First-principles data

## GaIn₂Zr in I4/mmm, tetragonal
WC results
density of states N(E) averaged over approximately E_F ± 0.2 eV: 0.310 states/eV per atom
Fermi velocity averaged over the Fermi surface: 7.031 10⁵ m/s

## Cu₂NSr₄ in I4/mmm, tetragonal
DFT-r2SCAN results
volume: 29.4 Å³ per atom

## Zn4SSe2Te in Amm2
PET-OMAD-S (machine-learned potential) results
Hill shear modulus: 26.59 GPa
isotropic Young's modulus in the Voigt–Reuss–Hill (VRH) scheme: 69.56 GPa
VRH Poisson's ratio: 0.308
polycrystalline longitudinal elastic wave velocity v_l: 4.275 km s⁻¹
transverse elastic wave velocity in the polycrystal: 2.252 km s⁻¹
θ_D from elastic constants: 263.9 K

## Si2CGe in Fmm2, -0.8% uniaxial strain along [001]
r2SCAN+D3(BJ) results
density of states N(E) averaged over approximately E_F ± 0.2 eV: 0.033 states/eV per atom

## P₂PbZn in I4̄2d, tetragonal
PBE0 results
theoretical band gap: 1.16 eV

## AuB in P3̄m1, trigonal
LAK results
remark: doubtful: it includes the strain energy of another functional's geometry
formation enthalpy: 0.51 eV/atom

## Ag₂Cs₂HfSe₄ in C222, orthorhombic
DFT-r2SCAN results
theoretical band gap: 2.28 eV

## NbPt3 in Fmmm
DFT-HSE06 results
volume: 15.5 Å³ per atom
expt.: NbPt3 (P21/m): volume = 15.35 Å³/atom (diffraction)

## AuZn₅ in P6̄2m, hexagonal, -1.5% isotropic strain within the (0001) plane
DFT-PBEsol results
minimum optical phonon frequency ω_min at the Γ point (imaginary modes negative): 77.12 cm-1

## AlHf₂Ti in P4/mmm, tetragonal
DFT-PBEsol results
formation enthalpy: -0.24 eV/atom

## LaCoNiAs2 in I-4m2, -3% uniaxial strain along [001], other dimensions held
MACE-MPA-0 (machine-learned potential) results
remark: without LO-TO splitting
highest phonon wavenumber at q = 0 (without LO–TO splitting): 242 cm-1

## AsCu₃S₄ in P4̄3m, cubic
DFT-r2SCAN results
remark: doubtful
minimum optical phonon frequency ω_min at the Γ point (imaginary modes negative): 79.00 cm-1

## Ba₃Br₅SbSr in Imm2, orthorhombic
DFT-HSE06 results
theoretical band gap: 2.11 eV

## AuBiIn in F4̄3m, cubic
DFT-PBEsol results
remark: without LO-TO splitting
highest phonon wavenumber at q = 0 (without LO–TO splitting): 99 cm-1

## Cl₅GaNa₄ in C2/m, monoclinic
r2SCAN+rVV10 results
volume: 22.7 Å³ per atom

## Y2AgAuTe in P-6m2, at 3 GPa
TM results
density of states N(E) averaged over approximately E_F ± 0.2 eV: 1.022 states/eV per atom

## Cd₂Se₃TeZn₂ in C2, monoclinic
vdW-DF results
formation enthalpy: -0.64 eV/atom

## GaNiPt₂ in P4/mmm, tetragonal
DFT-r2SCAN results
remark: without LO-TO splitting
highest phonon wavenumber at q = 0 (without LO–TO splitting): 228 cm-1

## Al4As3Sb in Pmm2, +1% biaxial strain in the (001) plane
DD-r2SCANH results
theoretical minimum direct energy gap: 1.657 eV

## C₄HfTi₄ in I4/m, tetragonal
MACE-MPA-0 (machine-learned potential) results
Hill shear modulus: 152.5 GPa
isotropic Young's modulus in the Voigt–Reuss–Hill (VRH) scheme: 373.1 GPa
c11: 433.1 GPa
c12: 107.3 GPa
c13: 115.1 GPa
c33: 483.0 GPa

## NaLuRuH6 in F-43m
AM05 results
minimum optical phonon frequency ω_min at the Γ point (imaginary modes negative): 144.8 cm-1

## SnAs in P63/mmc
DFT-PBEsol results
room-temperature resistivity: 12.4 μΩ-cm
expt.: SnAs (Fm-3m): resistivity = 50 μΩ cm (298 K)

## MgCdZn2S4 in Amm2
DFT-r2SCAN results
density ρ: 3.783 g cm⁻³
mean NN distance: 2.383 Å
lattice parameter a: 3.928 Å
cell parameter along the b axis: 7.852 Å
lattice constant c: 11.26 Å
mean bond length between the S site and its 4 nearest neighbours: 2.418 Å

## tetragonal scheelite BiO₄V
HSEsol results
minimum optical phonon frequency ω_min at the Γ point (imaginary modes negative): 51.22 cm-1